Simulation summary

When the point defect Se$_{As}$ in In$_{4}$Sb$_{3}$As [P$\bar{4}$3m, No. 215] (1-in-4 replacement) is calculated with GGA-PBE, the unit cell dimension a is 6.551 angstrom, the ⟨d$_{NN}$⟩ (dopant site, 4-fold coordination) is 2.860 angstrom and the atomic volume change ΔΩ/Ω$_{0}$ is 1.059 %. We ran GGA-PBE on a W$_{2}$MoN$_{3}$(10$\bar{1}$0) slab [P$\bar{6}$2m, No. 189] (4.3 Å thin film) and found that its calculated bandgap energy is 0.00 eV. When hexagonal trisodium bismuthide [P6$_{3}$/mmc, No. 194] is calculated with MS2, the calculated bandgap energy is 0.00 eV. Experiment gives Na3Bi (P63/mmc) a band gap of 0.3 eV (film, 2 layers, 5 K, scanning tunnelling spectroscopy). We ran GFN1-xTB (tight binding) on ZrGeSi$_{4}$N$_{8}$ [Pm, No. 6] and found that its K$_{0}$ is 126 GPa. When a (001) film of Sc$_{2}$InN$_{3}$ (parent-cubic {110} orientation, thickness of about 10 Å, with replacement of the outermost scandium by yttrium) is calculated with r²SCAN, the conduction band minimum below the vacuum level is 2.05 eV. We ran GGA-PBE on the point defect In$_{Sn}$ in Ba$_{2}$SnTiO$_{6}$ [Fm$\bar{3}$m, No. 225] (1-in-4 replacement) (remark: doubtful) and found that its cell spin magnetic moment is 0.269 μ_B and its maximum local spin moment is 0.015 μ_B. We ran MACE-MPA-0 (machine-learned potential) on matteuccite (NaH$_{3}$SO$_{5}$) and found that its E$_{f}$ is -1.54 eV per atom. Experiment gives it a formation enthalpy of -1421.7 kJ/mol (298.15 K). We ran PBE+D3 on the point defect Va$_{Mg}$ (q = 0) (site 1 of 2) in magnesium monosulfide (MgS) [P6$_{3}$mc, No. 186] (supercell of 32 atoms, under sulfur-rich conditions) (remark: doubtful: it includes the strain energy of another functional's geometry) and found that its formation enthalpy is 2.96 eV.